First-principles data

In experiments on GaP (F-43m), the volume is 20.24 Å³/atom (diffraction). Within PET-OMAD-S (machine-learned potential), hexagonal GaP is found to have a mean atomic volume of 20 Å^3/atom.

Within CHGNet 0.3.0+D3(BJ) (machine-learned potential), Sc2AlN3 in Immm (-1.5% biaxial strain in the (001) plane) (remark: without LO-TO splitting) is found to have a maximum zone-center phonon frequency (no LO-TO splitting) of 542 cm^-1.

Within r2SCAN, ZrHfO4 in I-4m2 (-1.5% biaxial strain in the (001) plane) (remark: doubtful) is found to have a harmonic mean of the directional hole effective masses of 1.293 m₀.

InGa2AuSb4 in Pmm2 was studied in PET-OMat-S (machine-learned potential), where its Voigt–Reuss–Hill shear modulus equals 12.58 GPa, its Hill-averaged Young's modulus equals 34.38 GPa, its ν_H equals 0.366, its longitudinal sound velocity v_l (polycrystalline) equals 3.106 km/s, its transverse elastic wave velocity in the polycrystal equals 1.427 km/s and its elastic-constant Debye temperature T_D equals 151.5 K.

ordered Ge0.5Si2Sn0.5C2 in Imm2 (-1% equibiaxial strain in (001)) was studied in MACE-MPA-0 (machine-learned potential), where its elastic strain energy equals 1.832 meV/atom and its average of the two in-plane principal stresses (tension taken as positive) equals -2.278 GPa.

CsZn2Al2 in I4/mmm was studied in PBE+D3(BJ), where its formation energy per atom equals 0.3 eV atom⁻¹.

Within PET-OMAD-S+D3(BJ) (machine-learned potential), ordered GaTe0.5Se0.5 in R3m is found to have a C44 of 16.60 GPa.

GaAl5P3As3 in P3m1 (-1% equibiaxial strain in (0001)) was studied in PBEsol (remark: without LO-TO splitting), where its maximum zone-center phonon frequency (no LO-TO splitting) equals 459 cm^-1.